First-principles data

| Formula | Space group | Case | Functional | Theoretical E_g [eV] | measured |
|---|---|---|---|---|---|
| ordered Si₀.₅Ge₀.₅O₂ | Cmmm | - | PBEsol | 3.04 | - |
| Mg2Al | C2/c | - | HSE06 | 0.00 | - |
| Fe1 Rh2 S4 | P1̄ | [001] axis strained uniaxially by +1% | PBEsol | 0.00 | - |
| CuAl2-type FeGe₂ | - | [001] axis strained uniaxially by -1.5% | PBEsol | 0.00 | unstrained FeGe2 (I4/mcm): band gap 0 eV (metallic, no gap) |